Computed values

1. hexagonal GeSb4Te7 [P-3m1], Pb substituting for Sb (site 1 of 2), 1 in 16: rev-vdW-DF2 substitution energy E$_{sub}$ -0.3 eV
2. monoclinic TiPtPd$_2$Si$_4$ [Pm], neutral palladium on the titanium site, 32-atom cell, chemical potentials of the pure elements: PET-MAD-S 1.6 (machine-learned potential) formation energy E$_f$ 0.8 eV
3. monoclinic In$_4$Ga$_4$As$_7$P [Pm]: DFT (PBE) InGaAs$_2$–InGaP$_2$ mixing energy (Amm2 endmembers as reference) 4.536 meV per atom
4. monoclinic ZnGeO$_3$ [C2/m]: rigid-ion Morse (force field) mean atomic volume 11 Å3/atom
5. ordered PtS0.5Se0.5Te [P3m1]: PBE+D3(BJ) enthalpy of formation -0.3 eV per atom
6. Cd5ZnSe6 [R3], neutral Cd vacancy (site 3 of 3), 24-atom cell, from the pure elements: AM05 (remark: doubtful: it includes the strain energy of another functional's geometry) formation energy E$_f$ 3.5 eV
7. trigonal GaAlN$_2$ [P3m1], carbon-on-nitrogen substitution (site 3 of 6), 1-in-24 replacement: r2SCAN meta-GGA largest on-site spin moment 0.383 μB
8. (0001) trigonal Lu$_2$O$_3$ surface [P$\bar{3}$m1], d$_{slab}$ = 16.9 Å: PBE+D3 E$_{vac}$ − E$_{CBM}$ 2.5 eV [lab value: Lu2O3 (Ia-3): electron affinity 2 eV]
9. NbWV2O8 [Cmm2]: DFT (PBE) DOS near E$_F$ (about ±0.4 eV) 0.400 states/eV per atom, spin polarization around the Fermi energy 14.49 %, largest on-site spin moment 1.487 μB
10. trigonal Si$_4$Ge$_3$Sn [P3m1], neutral germanium on the silicon site (next to 4 Ge), 32-atom cell, chemical potentials of the pure elements: r2SCAN meta-GGA (remark: doubtful: it includes the strain energy of another functional's geometry) formation energy E$_f$ -0.1 eV
11. CdHg5Zn2S4Se4 [Amm2]: DFT (PBEsol) mean atomic volume 25 Å3/atom
12. MgCdZn4O6 [Cm], neutral Zn vacancy (site 3 of 4), 36-atom cell: PW91 total spin moment per cell 1.988 μB, largest on-site spin moment 0.358 μB
13. GeSi2N4 [Pm]: DFT (PBE) unit-cell edge length a 7.807 Å, unit-cell edge length b 2.987 Å, cell length c 7.818 Å, crystallographic density D$_x$ 3.879 g/cm3, avg. NN distance r$_{NN}$ 1.764 Å, β angle of the conventional unit cell 119.8 degrees
14. (110) orthorhombic Co$_3$NiB$_2$ surface [Fmm2], d$_{slab}$ = 5.4 Å: DFT (PBE) surface energy σ 2.4 J/m^2
15. hexagonal BN [P$\bar{6}$m2], two-dimensional (2D) nanosheet, 3-layer: HSE06@PBE ionization potential (IP) 6.6 eV
16. Pb2SnSe3 [I4/mmm]: HSE06 hybrid DFT theoretical lowest direct bandgap 0.311 eV [lab value: Pb2SnSe3 (alloy, Fm-3m): band gap 0.1 eV (film, doped, 2 K, infrared Landau-level magneto-spectroscopy)]
17. monoclinic InAlO$_3$ [Cm]: DFT (PBEsol) enthalpy of formation -2.3 eV per atom
18. rhombohedral HfSiC$_2$ [R3m], gallium-on-silicon substitution, 1-in-7 replacement: DFT (PBEsol) (remark: doubtful) average bond length at the dopant site (4 nearest neighbors) 2.129 Å
19. rhombohedral Ti$_7$CN$_6$ [R$\bar{3}$m], zirconium-on-titanium substitution (site 4 of 4), 4.76% Zr-doped: DFT (PBE) DOS near E$_F$ (about ±0.4 eV) 0.388 states/eV per atom
20. GaAlPSb [Pmm2]: DFT (PBE) theoretical largest eigenvalue gap in the neighborhood of the Fermi level 0.231 eV, theoretical electronic gap between occupied and empty levels 0.231 eV
21. (101) tetragonal CoNiSi$_4$ surface [P4/mmm], d$_{slab}$ = 12.4 Å: DFT (PBE) surface energy σ 1.3 J/m^2
22. rhombohedral InGaAsBi [R3m]: PBE+D3 (remark: doubtful: it includes the strain energy of another functional's geometry) enthalpy of formation 0.0 eV per atom
23. trigonal Si$_3$CSn$_2$ [P3m1], neutral missing silicon atom (next to 4 Si), 24 atoms per supercell: LAK DOS near E$_F$ (about ±0.4 eV) 0.253 states/eV per atom
24. orthorhombic Hf$_2$GeN$_2$O$_3$ [Cmc2$_1$]: HSE06 hybrid DFT (remark: doubtful: it includes the strain energy of another functional's geometry) Hf$_3$N$_2$O$_3$–Ge$_3$N$_2$O$_3$ mixing energy (Cmcm endmembers as reference) 80.81 meV per atom